Calculated properties

[r²SCAN+rVV10] monoclinic ordered In0.8Ga0.2N (P21): calculated smallest direct gap = 0.39 eV; vs experiment: In0.8Ga0.2N (alloy, P63mc): band gap = 0.98 eV (film, 10 K, photoluminescence)
[r²SCAN+U] monoclinic V3CrAl2O12 (C2/m): bulk modulus K = 172 GPa
[PBEsol, with the gap widened to HSE06's] zincblende aluminum phosphide: high-frequency dielectric constant with the band gap corrected to the HSE06 value = 7.3, static dielectric constant with the band gap corrected to the HSE06 value = 9.5
[HSE06] Rb2KBi2ScS6 (P-3m1): calculated smallest direct gap = 2.65 eV
[r2SCAN] tetragonal Hf2GeO6 (100) surface (P42/mnm): specific surface energy = 1.35 J/m2
[r2SCAN] hexagonal InRh2Sc (10-11) surface (P63/mmc): specific surface energy = 1.42 J/m2
[PBEsol] orthorhombic MoSc7N8 (Cmmm): ρ = 5.02 g/cm^3, decomposition energy ΔE_d (compound minus competing phases) = 1 meV per atom, density of states at the Fermi level = 0.19 per eV per atom
[r2SCAN] trigonal GeC3Cl (P-3m1): ρ = 2.60 g/cm^3, decomposition energy ΔE_d (compound minus competing phases) = 20 meV per atom, cohesive energy (E_coh) = 5.85 eV/atom, density of states at the Fermi level = 0.03 per eV per atom
[PBEsol] hexagonal AgLi2 (P6/mmm): heat of formation = -0.15 eV/atom
[HSE06] orthorhombic LaRbSiO4 (P212121), temperature: 300: κ_L along c at room temperature (HSE06, phonon BTE) = 1.45 W/(m·K)
[r²SCAN+DMFT at 600 K with no U on the anions, paramagnetic, from the conductivity under 0.5 eV] MgNi9Ge2AsO16 (R-3m), double counting: following, bands: r2scan, kelvin: 600, wavelength: 5000: DMFT plasma frequency from the optical conductivity below 0.5 eV = 1.91 eV
[r2SCAN] Tl4(TeO3)3 (P31): calculated smallest direct gap = 2.67 eV, calculated band gap with SOC = 2.61 eV